Simulation summary

1. trigonal germanium carbide (P3m1), -3% (0001) biaxial strain: DFT-LDA computed minimum direct energy gap 3.301 eV
2. tetragonal HfZr2NbO8 (P-4m2), +3% (110) biaxial strain: DFT (PBE) (remark: doubtful) DOS within ~0.4 eV of EF 0.251 states/eV per atom
3. cubic AgCu2Al (Fm-3m): PET-OMat-S (machine-learned potential) frequency of the lowest Γ-point optical mode (negative values denote imaginary frequencies) 137.4 cm-1
4. zinc-blende GaAs (F-43m), -3% biaxial strain in the (001) plane: DFT (r2SCAN) E(ε) − E(0) 16.94 meV/atom, ⟨σ∥⟩ (tension positive) -4.194 GPa
5. rhombohedral Ga2AlN3 (R3), -1.2% (0001) biaxial strain: DFT (PBE) unit cell dimension a 5.454 Å, c lattice constant 15.62 Å, ρ 5.162 g/cc, mean NN distance 1.918 Å, smallest first-neighbour distance of gallium 1.938 Å, distance from Ga to its farthest first-shell neighbor 1.976 Å
6. ilmenite-type magnesium metasilicate: PBE+D3(BJ) computed electronic band gap 6.1 eV [experiment: MgSiO3 (enstatite, Pbca): band gap 8.8 eV (300 K, normal-incidence specular reflectance)]
7. hexagonal RuIr (P-6m2), -0.5% (10-10) biaxial strain: DFT (PBEsol) volume 14 A^3/atom
8. SbSe2F (P42/mmc): SevenNet-0 (machine-learned potential) (remark: without LO-TO splitting) highest-frequency Γ mode without LO–TO splitting 165 cm-1
9. HfZrTiSe6 (P3m1): rSCAN (remark: doubtful: it includes the strain energy of another functional's geometry) formation energy -1.5 eV/atom
10. monoclinic Pt3NiSi4 (Pm), -2% (010) biaxial strain: DFT (PBE) DOS within ~0.2 eV of EF 0.267 states/eV per atom, E(ε) − E(0) 9.455 meV/atom, ⟨σ∥⟩ (tension positive) -5.355 GPa
11. monoclinic CaPbZrTiO6 (Pm), +1% (010) biaxial strain: MACE-MPA-0+D3(BJ) (machine-learned potential) volume 14 A^3/atom
12. Bi2SeTe2 (Cm): DFT-LDA computed electronic band gap 0.1 eV [experiment: Bi2SeTe2 (R-3m): band gap 0.3 eV (n-type)]
13. NiCu3Al4 (P4/mmm), -0.75% biaxial strain in the (110) plane: DFT (PBEsol) DOS within ~0.2 eV of EF 0.222 states/eV per atom, E(ε) − E(0) 1.403 meV/atom, ⟨σ∥⟩ (tension positive) -2.135 GPa
14. trigonal AuCuSn2 (P-31m), +2.4% [1-100] uniaxial strain, lateral dimensions fixed: PET-OMat-S (machine-learned potential) E(ε) − E(0) 4.060 meV/atom, axial stress under uniaxial loading (tensile positive) 2.447 GPa
15. trigonal SnGeSi2O8 (P3m1): PET-OMat-S (machine-learned potential) (remark: without LO-TO splitting) highest-frequency Γ mode without LO–TO splitting 1179 cm-1
16. trigonal Al2NP (P3m1): DFT (PBEsol) formation energy -0.7 eV/atom
17. hexagonal Ni4CdGe (P-6m2): DFT (PBE) (remark: doubtful: it includes the strain energy of another functional's geometry) formation energy 0.0 eV/atom
18. GeSi5C5Sn (P3m1), +0.5% biaxial strain in the (0001) plane: DFT (PBE) unit cell dimension a 3.268 Å, c lattice constant 16.72 Å, ρ 4.208 g/cc, mean NN distance 1.954 Å, smallest first-neighbour distance of germanium 2.304 Å, distance from Ge to its farthest first-shell neighbor 2.416 Å
19. tetragonal MnFeCo3Ni3 (P4mm), +2.25% (001) biaxial strain: SevenNet-l3i5 (machine-learned potential) volume 11 A^3/atom
20. tetragonal barium titanate (P4mm), uniaxial strain ε = -1.2% along [110]: DFT (PBE) computed minimum direct energy gap 2.282 eV [experiment: unstrained BaTiO3 (tetragonal, P4mm): smallest direct gap 3.05 eV (single crystal, 298 K, from k^2 extrapolation, optical absorption edge)]
21. rhombohedral antimony (R-3m): DFT (PBEsol) volume 30 A^3/atom [experiment: volume 30.21 Å³/atom (299 K, diffraction)]
22. orthorhombic SnHfSi2O8 (Imm2), -0.8% (001) biaxial strain: DFT (r2SCAN) volume 10 A^3/atom
23. tetragonal HZO (P-4m2), uniaxial strain ε = -0.8% along [110]: DFT (r2SCAN) computed electronic band gap 4.8 eV
24. monoclinic Mg5CdO6 (C2/m), +1.5% biaxial strain parallel to (001), zero out-of-plane strain: HSE06@PBE computed electronic band gap 4.3 eV
25. hexagonal CsVBr3 (P6_3/mmc), +3% (10-10) biaxial strain: DFT (PBE) (remark: not the ground state) total magnetic moment per atom 0.6 μ_B/atom
26. trigonal CaZn2PSb (P3m1): DFT (PBEsol) formation energy -0.5 eV/atom
27. hexagonal Ta2Hf3Si (P6_3/mmc): DFT (PBEsol) DOS within ~0.4 eV of EF 0.815 states/eV per atom
28. wolframite-type magnesium tungstate (P2/c), -1% (010) biaxial strain: DFT (r2SCAN) distance from O to its farthest first-shell neighbor 2.134 Å, strain along the (010) plane normal 0.874 %
29. alpha-lithium aluminate (R-3m), +0.75% (0001) biaxial strain: DFT (PBE) hole effective mass (harmonic mean over directions) 1.781 m₀
30. trigonal Co3Cu2 (P3m1), +2% (0001) biaxial strain: DFT (PBE) strain along the (0001) plane normal -1.250 %
31. rhombohedral RuCoNi2Al4 (R-3m): DFT (r2SCAN) (remark: doubtful: it includes the strain energy of another functional's geometry) formation energy -0.7 eV/atom
32. WO3 (Pm-3m), -3% uniaxial strain along [110], other dimensions held: PET-OMAD-S (machine-learned potential) frequency of the lowest Γ-point optical mode (negative values denote imaginary frequencies) -227.9 cm-1